{"formula": "CuSe", "sg": "P42/mmc", "xc": "BLYP", "calculated energy gap [eV]": 0.00}
{"formula": "Janus SSeSn", "lab value": "SSeSn (alloy, P-3m1): band gap = 1.59 eV (nanostructure, diffuse reflectance)", "xc": "HSE06+D3(BJ)", "calculated energy gap [eV]": 1.48}
{"formula": "NaAuRe2O8", "sg": "I-4", "xc": "HSE06", "calculated energy gap [eV]": 2.46}
{"formula": "orthorhombic Br5Cs2IPbSn", "sg": "Pmmm, no. 47", "xc": "vdW-DF-C09", "calculated energy gap [eV]": 0.71}
{"formula": "tetragonal AlAs6In5", "sg": "P-4m2, no. 115", "case": "at 6 gigapascals", "xc": "HSE06@PBE", "calculated energy gap [eV]": 1.07}
{"formula": "ZnPb2O3", "case": "sheet", "xc": "r²SCAN+rVV10", "calculated energy gap [eV]": 2.34}
{"formula": "monoclinic Ge2STe", "sg": "Cm, no. 8", "xc": "GW (G0W0@PBE)", "calculated energy gap [eV]": 0.58}
{"formula": "tetragonal Se4SnZr", "sg": "I-4, no. 82", "case": "ε_biax = +2% in the (001) plane", "xc": "r2SCAN", "calculated energy gap [eV]": 1.26}